Calculated properties

Within r2SCAN meta-GGA, VO<sub>2</sub> (Pbcn) is found to have a volume of 9.7 Å³/atom. When VO2 (P21/c) is measured, the volume is 9.79 Å³/atom (diffraction).